Formula, Space group, Case, Method, Remark, Result, lab value
beta-GaN(110) surface, -, 11.3 Å thick film, DFT-PBE, -, E_surf 1.71 J/m², -
B3 AlP(110) surface, -, 9.7 Å thick film, PBE+D3, -, CBM depth below vacuum 4.67 eV, -
Li2F(11-20) surface, "P-3m1, trigonal", 7.2 Å thick film, DFT-PBE, -, N(E) within ~0.2 eV of EF 0.199 states/eV per atom, -
Bi2SeS2, Pm, -, PBE+D3(BJ), -, conduction-band effective mass 0.18 m_0, -
YCo2Ge2, I4/mmm, "(100) surface, 5.9 Å film", MACE-MPA-0 (machine-learned potential), -, E_surf 1.70 J/m², -
CuZnS2(010) surface, "Pmc21, orthorhombic", 13.0 Å thick film, DFT-PBE, -, mean NN distance 2.272 Å; z_max − z_min of the slab's atomic positions 11.04 Å; minimum interatomic distance 2.228 Å, -
CdI2O6, P212121, "sheet, 1 layer", PBE+D3(BJ), doubtful, cleavage energy 0.82 J/m², -
TaTiO4(010) surface, "Cmmm, orthorhombic", 3.4 Å thick film, vdW-DF-C09, doubtful: it includes the strain energy of another functional's geometry, E_surf 1.21 J/m², -
Ni3N(11-20) surface, "P6322, hexagonal", 6.9 Å thick film, DFT-PBE, doubtful, N(E) within ~0.2 eV of EF 0.759 states/eV per atom, -
RhPt, R-3m, "(11-20) surface, 8.3 Å film", DFT-PBE, -, N(E) within ~0.2 eV of EF 1.890 states/eV per atom, -
IrPdSi2, Pmn21, "(100) surface, 5.2 Å film", DFT-r2SCAN, -, calculated band gap Eg 0.00 eV, -
MoN, P63/mmc, "(10-10) surface, 12.4 Å film", PET-OMat-S (machine-learned potential), -, E_surf 1.67 J/m², -
K2PdF4, I4/mmm, "(001) surface, 6.4 Å film", DFT-PBEsol, doubtful, N(E) within ~0.2 eV of EF 0.225 states/eV per atom, -
InGa5Al2N8, "I-4m2, tetragonal", "neutral vacancy on the gallium sublattice (site 1 of 2), simulation box of 32 atoms", DFT (LDA), -, calculated largest energy gap near the Fermi level 1.510 eV; calculated HOMO-LUMO gap 0.000 eV, -
MgCu, P4mm, "neutral Cu vacancy (13-fold site), 24-atom cell", DFT-PBE, -, N(E) within ~0.4 eV of EF 0.314 states/eV per atom, -
Pt2GeSi(010) surface, "P21/m, monoclinic", 3.6 Å thick film, DFT-PBEsol, -, mean NN distance 2.430 Å; z_max − z_min of the slab's atomic positions 2.986 Å; minimum interatomic distance 2.395 Å, -
r-BN, R3m, "sheet, 1 layer", LDA (VWN), -, calculated min. direct gap 4.538 eV, "BN (hexagonal (layered), P63/mmc): smallest direct gap = 6.42 eV (film, 300 K, photocurrent excitation spectroscopy)"
Fe4Ni, Fmmm, -, PET-OMat-S (machine-learned potential), -, atomic volume 11.4 Å^3/atom, -
MnFeCo5Pd, "P4/mmm, tetragonal", -, DFT-PBEsol, -, atomic volume 11.0 Å^3/atom, -
ScV2N2Br, "P-6m2, hexagonal", "phosphorus-for-bromine substitution, site fraction 1/4", DFT-r2SCAN, -, N(E) within ~0.4 eV of EF 0.657 states/eV per atom; degree of spin polarisation around EF 28.64 %; net spin magnetisation per cell 9.349 μ_B; max. atomic spin moment ms 1.310 μ_B, -
Rb2PtI6, Fm-3m, "(111) surface, 12.9 Å film", PET-OMAD-S (machine-learned potential), -, E_surf 0.05 J/m², -
MnP-type PdGe(010) surface, -, 7.2 Å thick film, DFT-PBE, -, WF 4.46 eV, -
Ga2SSe, -, two-dimensional crystal, DFT-PBE, doubtful, ionization potential 6.18 eV, -
Bi2Sb2S3Te2Se, "Cm, monoclinic", -, HSE06@PBE, -, calculated band gap Eg 0.68 eV, -